crystal  symmetry  system  method  result  measured
orthorhombic IrAsTe  Pmn21  (100)-plane biaxial strain: -2%  HSE06  theoretical smallest valence-to-conduction band gap at the same k-point 2.042 eV; elastic strain energy 16.14 meV/atom; average in-plane stress (σxx + σyy)/2 (tensile > 0) -6.583 GPa  -
orthorhombic ordered Si0.5Ge0.5  Pmma  at 2 gigapascals  N12-SX  theoretical smallest valence-to-conduction band gap at the same k-point 1.264 eV  -
monoclinic lanthanum vanadate  P2/c  at the lattice parameters of LaTaO4  SOGGA  theoretical smallest valence-to-conduction band gap at the same k-point 2.225 eV  -
monoclinic Ba2PbSnSe3S  Pm  under uniaxial strain of -1% in the [001] direction  DD-r2SCANH  theoretical smallest valence-to-conduction band gap at the same k-point 2.148 eV  -
CsLaS2  P63/mmc  -  HISS  theoretical smallest valence-to-conduction band gap at the same k-point 4.010 eV  -
SrZnP  C2/m  -  HSE06  theoretical smallest valence-to-conduction band gap at the same k-point 1.343 eV  -
hexagonal NaZnAs  P63/mmc  -  PBEsol  theoretical smallest valence-to-conduction band gap at the same k-point 0.424 eV  -
monoclinic VOCl2Br  C2/m  at the lattice parameters of TaOCl2Br  DD-RSH-CAM  theoretical smallest valence-to-conduction band gap at the same k-point 2.459 eV  -
tetragonal KMg4SbBi2  P4/mmm  -  HSE06  theoretical smallest valence-to-conduction band gap at the same k-point 1.226 eV  -
YAlN2  P3m1  -  HSE06  theoretical smallest valence-to-conduction band gap at the same k-point 3.612 eV  -
cubic boron phosphide  -  under uniaxial strain of +2% in the [110] direction  LDA  theoretical smallest valence-to-conduction band gap at the same k-point 3.198 eV  BP (F-43m): smallest direct gap 4.25 eV (film, photo- and electroreflectance)
monoclinic MgZn5CdS7  Cm  -  HSE06  theoretical smallest valence-to-conduction band gap at the same k-point 3.135 eV  -
trigonal ordered CdSe0.5Te0.5  P3m1  -  r2SCAN  theoretical smallest valence-to-conduction band gap at the same k-point 0.669 eV  -
monoclinic MgCu2SiOTe3  Cm  -  HSE06  theoretical smallest valence-to-conduction band gap at the same k-point 1.022 eV  -
orthorhombic In3AlP3As  Amm2  -  HSE06  theoretical smallest valence-to-conduction band gap at the same k-point 1.712 eV  -
Cs4ZnP2  R-3m  +0.8% biaxial strain in the (0001) plane  HSE06  theoretical smallest valence-to-conduction band gap at the same k-point 1.759 eV  -